First-principles data

tetragonal K2PdH2 in I4/mmm, No. 139 was studied in PET-OMat-S (machine-learned potential), where its shear modulus (VRH average) equals 10.75 GPa, its Young's modulus E in the Hill approximation equals 26.79 GPa, its elastic stiffness coefficient c11 equals 31.62 GPa, its elastic stiffness coefficient c12 equals 11.07 GPa, its elastic stiffness coefficient c13 equals 7.95 GPa and its elastic stiffness coefficient c33 equals 41.57 GPa. Ti2Ru5Ir in Amm2 was studied in PET-MAD-S 1.6 (machine-learned potential), where its shear modulus (VRH average) equals 66.49 GPa, its Young's modulus E in the Hill approximation equals 180.8 GPa, its Poisson's ratio (Hill) equals 0.360, its longitudinal wave speed cL in a polycrystal equals 5.109 km s⁻¹, its polycrystalline transverse sound velocity equals 2.391 km s⁻¹ and its θD^el equals 331.3 K. rhombohedral CdZn2In2O6 in R3m, No. 160 was studied in SevenNet-0 (machine-learned potential), where its shear modulus (VRH average) equals 34.86 GPa, its Young's modulus E in the Hill approximation equals 95.82 GPa, its elastic stiffness coefficient c11 equals 185.5 GPa, its elastic stiffness coefficient c12 equals 123.0 GPa, its elastic stiffness coefficient c13 equals 84.96 GPa and its elastic stiffness coefficient c33 equals 189.1 GPa. Within PET-OMAD-S (machine-learned potential), hexagonal LuCuO2 in P63/mmc, No. 194 is found to have a shear modulus (VRH average) of 46.13 GPa, a Young's modulus E in the Hill approximation of 123.4 GPa, an elastic stiffness coefficient c11 of 197.6 GPa, an elastic stiffness coefficient c12 of 34.05 GPa, an elastic stiffness coefficient c13 of 93.57 GPa and an elastic stiffness coefficient c33 of 406.7 GPa. In experiments on MnCr2S4 (Fd-3m), the ordered moment is 4.7 μB (powder, for Mn, 4.2 K, neutron diffraction). triclinic MnCr2S4 in P-1, No. 2 was studied in DFT-PBEsol, where its shear modulus (VRH average) equals 44.90 GPa, its Young's modulus E in the Hill approximation equals 106.4 GPa, its highest Γ-point phonon frequency of the simulation cell equals 368.3 cm^-1, its largest atomic spin magnetic moment equals 3.726 Bohr magnetons, its Poisson's ratio (Hill) equals 0.185 and its longitudinal wave speed cL in a polycrystal equals 5.170 km s⁻¹. Within PET-OMat-S+D3(BJ) (machine-learned potential), AlB4N5 in R3m is found to have a shear modulus (VRH average) of 258.9 GPa, a Young's modulus E in the Hill approximation of 610.8 GPa, an elastic stiffness coefficient c11 of 693.7 GPa, an elastic stiffness coefficient c12 of 146.6 GPa, an elastic stiffness coefficient c13 of 73.32 GPa and an elastic stiffness coefficient c33 of 891.9 GPa. Within MACE-MPA-0 (machine-learned potential), Ta3NbW2Mo2 in I4mm is found to have a shear modulus (VRH average) of 84.42 GPa, a Young's modulus E in the Hill approximation of 230.1 GPa, a highest Γ-point phonon frequency of the simulation cell of 225.9 cm^-1, a formation energy referenced to the P4/mmm phases of Ta2WMo and Nb2WMo of 1.327 meV atom⁻¹, a Poisson's ratio (Hill) of 0.363 and a longitudinal wave speed cL in a polycrystal of 5.183 km s⁻¹. orthorhombic In5As2Sb3 in Imm2, No. 44 was studied in DFT-PBEsol, where its shear modulus (VRH average) equals 22.58 GPa, its Young's modulus E in the Hill approximation equals 58.39 GPa, its Poisson's ratio (Hill) equals 0.293, its empirical Vickers hardness estimate equals 3.409 GPa, its longitudinal wave speed cL in a polycrystal equals 3.689 km s⁻¹ and its polycrystalline transverse sound velocity equals 1.996 km s⁻¹. YNiGe2 in R-3m was studied in PET-OMat-S (machine-learned potential), where its shear modulus (VRH average) equals 47.21 GPa, its Young's modulus E in the Hill approximation equals 122.1 GPa, its elastic stiffness coefficient c11 equals 187.9 GPa, its elastic stiffness coefficient c12 equals 69.14 GPa, its elastic stiffness coefficient c13 equals 67.27 GPa and its elastic stiffness coefficient c33 equals 120.9 GPa. tetragonal PbGe5 in P-4m2, No. 115 was studied in PET-OMAD-S (machine-learned potential), where its shear modulus (VRH average) equals 25.92 GPa, its Young's modulus E in the Hill approximation equals 66.91 GPa, its elastic stiffness coefficient c11 equals 91.99 GPa, its elastic stiffness coefficient c12 equals 26.23 GPa, its elastic stiffness coefficient c13 equals 41.25 GPa and its elastic stiffness coefficient c33 equals 77.96 GPa. tetragonal AlCdPt2In2 in P-4m2, No. 115 was studied in PET-OMAD-S (machine-learned potential), where its shear modulus (VRH average) equals 21.93 GPa, its Young's modulus E in the Hill approximation equals 61.50 GPa, its elastic stiffness coefficient c11 equals 129.9 GPa, its elastic stiffness coefficient c12 equals 92.08 GPa, its elastic stiffness coefficient c13 equals 91.47 GPa and its elastic stiffness coefficient c33 equals 133.4 GPa. Within MACE-MPA-0 (machine-learned potential), orthorhombic Sc2Rh2Zn in Immm, No. 71 is found to have a shear modulus (VRH average) of 30.70 GPa, a Young's modulus E in the Hill approximation of 83.99 GPa, a Poisson's ratio (Hill) of 0.368, a longitudinal wave speed cL in a polycrystal of 4.668 km s⁻¹, a polycrystalline transverse sound velocity of 2.134 km s⁻¹ and a θD^el of 274.3 K. tetragonal Co2MoSi3 in P-4m2, No. 115 was studied in DFT-HSE06, where its shear modulus (VRH average) equals 114.4 GPa, its Young's modulus E in the Hill approximation equals 292.1 GPa, its elastic stiffness coefficient c11 equals 394.4 GPa, its elastic stiffness coefficient c12 equals 108.2 GPa, its elastic stiffness coefficient c13 equals 145.2 GPa and its elastic stiffness coefficient c33 equals 375.7 GPa. Within SG4, rhombohedral CdSiBr6 in R-3, No. 148 is found to have a shear modulus (VRH average) of 13.41 GPa, a Young's modulus E in the Hill approximation of 33.98 GPa, an elastic stiffness coefficient c11 of 36.48 GPa, an elastic stiffness coefficient c12 of 10.87 GPa and an elastic stiffness coefficient c13 of 18.55 GPa. Within SevenNet-l3i5 (machine-learned potential), cubic Li6OTe2 in Fm-3m, No. 225 is found to have a shear modulus (VRH average) of 12.93 GPa, a Young's modulus E in the Hill approximation of 33.14 GPa, an elastic stiffness coefficient c11 of 52.10 GPa, an elastic stiffness coefficient c12 of 11.86 GPa, an elastic stiffness coefficient c44 of 9.54 GPa and a Poisson's ratio (Hill) of 0.281. Within DFT-PBEsol, tetragonal BeCu2SnTe4 in I-4, No. 82 is found to have a shear modulus (VRH average) of 25.59 GPa, a Young's modulus E in the Hill approximation of 66.63 GPa, an elastic stiffness coefficient c11 of 78.87 GPa, an elastic stiffness coefficient c12 of 45.38 GPa, an elastic stiffness coefficient c13 of 44.42 GPa and an elastic stiffness coefficient c33 of 77.63 GPa. tetragonal Sr2BiF2 in I4/mmm, No. 139 was studied in SevenNet-0 (machine-learned potential), where its shear modulus (VRH average) equals 16.93 GPa, its Young's modulus E in the Hill approximation equals 44.58 GPa, its elastic stiffness coefficient c11 equals 64.66 GPa, its elastic stiffness coefficient c12 equals 38.16 GPa, its elastic stiffness coefficient c13 equals 28.08 GPa and its elastic stiffness coefficient c33 equals 52.16 GPa. Pb5SnTe6 in C2/m was studied in GFN1-xTB (tight binding), where its shear modulus (VRH average) equals 51.95 GPa, its Young's modulus E in the Hill approximation equals 132.4 GPa, its Poisson's ratio (Hill) equals 0.274, its longitudinal wave speed cL in a polycrystal equals 4.283 km s⁻¹, its polycrystalline transverse sound velocity equals 2.389 km s⁻¹ and its θD^el equals 257.2 K. Within PET-OMat-S (machine-learned potential), MgMoIr2 in P4/mmm is found to have a shear modulus (VRH average) of 112.7 GPa, a Young's modulus E in the Hill approximation of 284.4 GPa, an elastic stiffness coefficient c11 of 397.0 GPa, an elastic stiffness coefficient c12 of 94.16 GPa, an elastic stiffness coefficient c13 of 140.1 GPa and an elastic stiffness coefficient c33 of 261.2 GPa. Within PET-MAD-S 1.6 (machine-learned potential), rhombohedral La2RhAu in R3m, No. 160 is found to have a shear modulus (VRH average) of 13.43 GPa, a Young's modulus E in the Hill approximation of 37.51 GPa, an elastic stiffness coefficient c11 of 71.89 GPa, an elastic stiffness coefficient c12 of 55.96 GPa, an elastic stiffness coefficient c13 of 49.46 GPa and an elastic stiffness coefficient c33 of 89.18 GPa. tetragonal Ag8Ga in I4/mmm, No. 139 was studied in SevenNet-l3i5 (machine-learned potential), where its shear modulus (VRH average) equals 15.81 GPa, its Young's modulus E in the Hill approximation equals 44.68 GPa, its elastic stiffness coefficient c11 equals 110.3 GPa, its elastic stiffness coefficient c12 equals 68.59 GPa, its elastic stiffness coefficient c13 equals 77.88 GPa and its elastic stiffness coefficient c33 equals 101.6 GPa. Within PET-OMAD-S (machine-learned potential), orthorhombic Mg6CdO7 in Immm, No. 71 is found to have a shear modulus (VRH average) of 102.3 GPa, a Young's modulus E in the Hill approximation of 249.3 GPa, a Poisson's ratio (Hill) of 0.219, a longitudinal wave speed cL in a polycrystal of 8.037 km s⁻¹, a polycrystalline transverse sound velocity of 4.821 km s⁻¹ and a θD^el of 737.5 K. Within PET-OMat-S (machine-learned potential), rhombohedral In6AlP5As2 in R3m, No. 160 is found to have a shear modulus (VRH average) of 30.66 GPa, a Young's modulus E in the Hill approximation of 78.17 GPa, an elastic stiffness coefficient c11 of 104.7 GPa, an elastic stiffness coefficient c12 of 37.09 GPa, an elastic stiffness coefficient c13 of 30.82 GPa and an elastic stiffness coefficient c33 of 113.4 GPa. Within PET-OMat-S (machine-learned potential), cubic TiMoNiAl in F-43m, No. 216 is found to have a shear modulus (VRH average) of 51.28 GPa, a Young's modulus E in the Hill approximation of 138.6 GPa, an elastic stiffness coefficient c11 of 208.8 GPa, an elastic stiffness coefficient c12 of 127.9 GPa, an elastic stiffness coefficient c44 of 60.12 GPa and a Poisson's ratio (Hill) of 0.351.